Calculated properties

[HSE06 hybrid DFT] Na4SrSI4 in P42/m: calculated band gap = 4.35 eV
[r2SCAN meta-GGA] Li2Ca in Fddd: calculated band gap = 0.00 eV
[r2SCAN+rVV10] TaCBr in #156: calculated band gap = 1.82 eV
[HSE06 hybrid DFT] Ba2SbCl in Fm-3m: calculated band gap = 1.76 eV
[HSE06 hybrid DFT] HgBrCl in #36: calculated band gap = 3.54 eV
[r2SCAN+U] LiMn₅O₆ in #21: calculated band gap = 0.49 eV
[r2SCAN meta-GGA] In₃TaS₄ in #217: calculated band gap = 2.32 eV
[HSE06 hybrid DFT] PbS₂ in #140: calculated band gap = 0.45 eV
[HSE06 hybrid DFT] RbLu₂ScO₅ in #12: calculated band gap = 4.92 eV
[DD-r2SCANH with spin-orbit coupling] RbICl₂ in #166: calculated band gap = 4.30 eV
[r2SCAN meta-GGA] AcCo₂Ge₂ in #139: calculated band gap = 0.00 eV
[r2SCAN meta-GGA] CeRhAs in #216: calculated band gap = 0.37 eV
[HSEsol] CsAg₂As in #141: calculated band gap = 1.39 eV
[HSE06 hybrid DFT] RbCaAs in #129: calculated band gap = 2.11 eV
[r2SCAN+rVV10] NbVO₃(OH) in #4: calculated band gap = 0.47 eV
[DD-r2SCANH with spin-orbit coupling] Li2PdO3 in C2/m: calculated band gap = 3.39 eV [experimental value: band gap 2.29 eV (UV-vis diffuse reflectance)]
[HSE06 hybrid DFT] Th2OSe3 in P-3m1: calculated band gap = 2.77 eV
[HSE06 hybrid DFT] Hg₉O₆Br₂ in #2: calculated band gap = 1.96 eV
[HSE06 hybrid DFT] Co₃TeO₆ in #146: calculated band gap = 2.32 eV
[r2SCAN+rVV10] Sc2Br3 in C2/m: calculated band gap = 0.66 eV
[HSE06 hybrid DFT] Cs₂MgHgF₆ in #123: calculated band gap = 4.13 eV
[r2SCAN meta-GGA] Rh₂CrSb in #139: calculated band gap = 0.00 eV
[HSE06 hybrid DFT] AgZrF₆ in #2: calculated band gap = 2.95 eV
[r2SCAN meta-GGA] LiNdS₂ in #6 (remark: 4f levels left out): calculated band gap = 0.42 eV